Computed values

Q: What does DFT (PBEsol) give for In3BSbAs3 [Amm2, No. 38]?
A: The V/N is 25 Å³/atom.

Task: estimate the DFT-LDA result for ZrAgGa2 [P4/mmm, No. 123] (pressure: 1.5 GPa).
Answer: density of electronic states g(E) within roughly 0.2 eV on either side of the Fermi level 0.343 states/eV per atom and mean carrier speed at the Fermi energy 6.391 10⁵ m/s

Q: What does SevenNet-l3i5 (machine-learned potential) give for CsIrSe2 [R-3m, No. 166]?
A: The second-order elastic constant C44 is 20.44 GPa, the Poisson's ratio (Hill) is 0.334, the longitudinal sound speed in the polycrystalline material is 3.493 km s⁻¹, the polycrystalline transverse sound velocity is 1.746 km s⁻¹ and the Debye characteristic temperature from elastic data is 195.9 K.

Task: estimate the MS-B86bl result for SrAl2O4 [C2, No. 5].
Answer: calculated Eg (direct) 4.756 eV
In the lab, SrAl2O4 (P21) shows a band gap of 6.5 eV.

Task: estimate the r2SCAN meta-GGA result for RbLiMgSe2 [I-4m2, No. 119].
Answer: formation enthalpy -1.5 eV per atom

Task: estimate the HSE06 hybrid DFT result for Ir4Bi4Se3S [R3, No. 146].
Answer: V/N 20 Å³/atom

Task: estimate the r2SCAN+rVV10 result for R-phase BiFeO3 (-1% biaxial strain parallel to (10-10)).
Answer: V/N 12 Å³/atom
Measurements on unstrained BiFeO3 (R3c) find a volume of 12.46 Å³/atom (298 K, diffraction).

Task: estimate the r2SCAN+D3(BJ)-ATM result for NaBaCaAgBr6 [R3, No. 146] (remark: doubtful: it includes the strain energy of another functional's geometry).
Answer: formation enthalpy -2.0 eV per atom

Q: What does DFT (PBEsol) give for Mo2CuAl [I4/mmm, No. 139] (with the lattice vectors of V2CuAl)?
A: The density of electronic states g(E) within roughly 0.2 eV on either side of the Fermi level is 0.485 states/eV per atom, the mean carrier speed at the Fermi energy is 5.652 10⁵ m/s, the direction-averaged Drude plasma frequency is 6.436 eV, the Drude plasma frequency for light polarized in the basal plane is 7.132 eV, the ħω_p,c is 4.747 eV and the directionally averaged resistivity–mean free path product is 8.179 10⁻¹⁶ Ω m².

Q: What does DFT (PBEsol) give for CsPb2F5 [I4/mmm, No. 139]?
A: The V/N is 19 Å³/atom.

Task: estimate the HSE03 result for SrAg2Te2 [I4/mmm].
Answer: calculated bandgap energy 1.1 eV

Q: What does mBEEF give for Li3BiS4 [I-42m]?
A: The average electron effective mass is 0.89 m0.